{"formula": "(10-10)-oriented rhombohedral Al2NP surface", "sg": "R-3m, no. 166", "case": "5.5 Å film", "xc": "PBE", "remark": "doubtful: the k-mesh, or the interpolation on it, may be too coarse", "N(E) within ~0.2 eV of E_F [states/eV per atom]": 0.260}
{"formula": "Th3Si2", "sg": "P4/mbm", "case": "(101) surface, 3.6 Å film", "xc": "r2SCAN+SOC", "remark": "doubtful: it includes the strain energy of another functional's geometry", "γ_surf [J/m^2]": 1.64}
{"formula": "monoclinic ZnV2O6", "sg": "C2, no. 5", "case": "neutral missing oxygen atom (Va_O) (site 2 of 3), 36-atom cell", "xc": "HSEsol", "computed electronic gap between occupied and empty levels [eV]": 1.195, "net spin magnetisation per cell [μ_B]": 2, "maximum site-projected spin moment [μ_B]": 0.687}
{"formula": "orthorhombic Ti2NbAl5", "sg": "Pmm2, no. 25", "case": "neutral missing aluminum atom (v_Al) (site 5 of 5), under -3% of biaxial strain in the (100) plane ({100} on the underlying tetragonal axes), 32-atom cell, from the pure elements", "xc": "MACE-MPA-0 (machine-learned potential)", "defect formation enthalpy ΔH_f [eV]": 2.05}
{"formula": "rhombohedral Hf3TiC4", "sg": "R-3m, no. 166", "xc": "SevenNet-l3i5 (machine-learned potential)", "bulk modulus B [GPa]": 243}
{"formula": "orthorhombic Ga3AsN2", "sg": "Cmc21, no. 36", "xc": "MACE-MPA-0+D3(BJ) (machine-learned potential)", "mixing energy relative to GaN and GaAs in the P63mc structure [meV per atom]": 237.0}
{"formula": "AlB5N6", "sg": "Cm", "case": "sheet, 2 layers", "xc": "r2SCAN+rVV10", "remark": "doubtful", "E_vac − E_CBM [eV]": 2.54}
{"formula": "alpha-Ga2O3", "sg": "R-3c", "xc": "SevenNet-l3i5 (machine-learned potential)", "E_f [eV per atom]": -1.82, "lab value": "Ga2O3 (C2/m): formation enthalpy = -1089 kJ/mol (298 K, Kubaschewski thermochemical tables)"}